| formula | space group | case | functional | remark | result | lab value |
|---|---|---|---|---|---|---|
| MgSnO2 | P21/m | ε_[010] = -0.5%, uniaxial | MACE-MPA-0 (machine-learned potential) | - | volume 16.5 Å³ per atom | - |
| ZrVSiGe | Pmm2 | at 5 gigapascals | PBE | - | N(E) within ~0.2 eV of EF 0.530 states/eV per atom | - |
| SnGeSSe | - | two-dimensional (2D) nanosheet | PBE | - | computed Eg^dir 1.300 eV | - |
| layered hexagonal AlN | - | - | PBE | - | computed Eg^dir 3.252 eV | AlN (F-43m): smallest direct gap = 5.93 eV (film, spectroscopic ellipsometry) |
| InGaAlN3 | Imm2 | - | PBE | - | average electron effective mass 0.14 m0 | - |
| K2ZnHgBr6 | P4/mmm | at 4.5 gigapascals | PBE | - | N(E) within ~0.2 eV of EF 0.050 states/eV per atom | - |
| AuAgSb3 | C2 | - | PBEsol | - | theoretical density 9.191 g/cm³; average distance from each atom to its closest neighbor 2.772 Å; cell parameter a 6.468 Å; b 11.60 Å; lattice constant c 6.455 Å; lattice parameter β (conventional cell) 90.89 degrees | - |
| La2YLuO6 | Pm | ε_[100] = -1.5%, uniaxial | PBE | - | volume 14.8 Å³ per atom | - |
| Ti4Cr4CN7 | Amm2 | - | MACE-MPA-0 (machine-learned potential) | - | volume 8.9 Å³ per atom | - |
| Li4HgGeO4 | C2/m | at 12 gigapascals | PBE | - | volume 9.8 Å³ per atom | - |
| Si4Ge3C | P-43m | - | PET-MAD-S 1.6 (machine-learned potential) | - | ΔHf 0.18 eV atom⁻¹ | - |
| Ba3SrZr2Nb2O12 | I4mm | ε_[001] = +1%, uniaxial | PBEsol | - | N(E) within ~0.4 eV of EF 0.200 states/eV per atom; strain energy per atom 1.274 meV per atom; uniaxial stress σ (positive in tension) 2.848 GPa | - |
| Ga2B2N3As | Pmm2 | at 8 gigapascals | rev-vdW-DF2 | - | volume 12.0 Å³ per atom | - |
| Li4Cd2PbGeS8 | Pm | at 0.5 gigapascals | PET-MAD-S 1.6 (machine-learned potential) | - | volume 22.2 Å³ per atom | - |
| Sr2SnTiO6 | Pmm2 | - | HSE03 | - | computed energy gap 3.70 eV | - |
| WMo3Se8 | P-6m2 | uniaxial strain ∥ [1-100]: +1%, transverse dimensions constant | r²SCAN+D3(BJ) | - | computed Eg^dir 1.406 eV | - |
| Mg2OsH6 | Fm-3m | +2% equibiaxial strain in (111) | GW (G0W0 from PBE) | - | computed Eg^dir 4.593 eV | - |
| hexagonal close-packed Ti | - | at 2 gigapascals | PBE | - | theoretical density 4.646 g/cm³; average distance from each atom to its closest neighbor 2.863 Å; d_min(Ti–any atom) 2.863 Å | Ti (α, hexagonal close-packed, P63/mmc) at ambient pressure: density = 4.51 g/cm³ (298 K) |
| SnGeS2 | - | sheet | PBE0@PBE | - | electron affinity 3.33 eV | - |
| Si2GeN4 | P1 | +1% uniaxial strain along [010] | PBEsol | - | cell parameter a 5.725 Å; b 7.977 Å; lattice constant c 7.933 Å; theoretical density 3.920 g/cm³; average distance from each atom to its closest neighbor 1.749 Å; shortest N–X distance (X in the first shell) 1.707 Å | - |
| B2 CdY | Pm-3m | - | PBEsol | without LO-TO splitting | highest Γ-point phonon frequency 130 cm⁻¹ | - |
| 24R-SiC | - | - | PBEsol | - | cell parameter a 3.079 Å; lattice constant c 60.40 Å; theoretical density 3.223 g/cm³; average distance from each atom to its closest neighbor 1.885 Å; d_min(Si–any atom) 1.884 Å | a = 3.073, c = 67.86 Å (27R); SiC (phase not stated): density = 3.18 g/cm³ (ceramic, sintered) |
| PbTi3O8 | Cmmm | - | MACE-MPA-0 (machine-learned potential) | - | lowest optical phonon frequency at Γ (imaginary shown as negative) -122.0 cm⁻¹ | - |
| Si | - | - | PBEsol | - | volume 20.4 Å³ per atom | volume = 20.02 Å³/atom (diffraction) |
| ZrN | P63/mmc | (10-10) biaxial strain, ε∥ = +2.25%, ε⊥ = 0 | PET-OMat-S (machine-learned potential) | - | lowest optical phonon frequency at Γ (imaginary shown as negative) 144.5 cm⁻¹ | - |
| α-NaS | - | -1% equibiaxial strain in (0001) | LDA | - | orientationally averaged effective hole mass (harmonic average) 1.002 m0 | - |
| Sb2Te3 | C2/c | at 2 gigapascals | r²SCAN+rVV10 | - | N(E) within ~0.2 eV of EF 0.372 states/eV per atom | - |
| ZrVSe3Te | - | two-dimensional (2D) nanosheet | PBE | - | N(E) within ~0.2 eV of EF 0.541 states/eV per atom; electron spin polarization in an energy window around EF 61.74 %; maximum site-projected spin moment 1.225 Bohr magnetons | - |
| RuCuAl4 | Cmmm | - | PET-MAD-S 1.6 (machine-learned potential) | - | lowest optical phonon frequency at Γ (imaginary shown as negative) -71.40 cm⁻¹ | - |
| PSb | R3m | - | r2SCAN | - | volume 23.6 Å³ per atom | - |
| Ru2Co2Cu3Al7 | P4mm | at 12 GPa | PBE | - | computed energy gap 0.00 eV | - |
| FePdB | Ima2 | in the unit cell of FeCoB | PBEsol | - | average distance from each atom to its closest neighbor 2.090 Å; average distance from the Pd site to its 15 nearest neighbors 2.450 Å | - |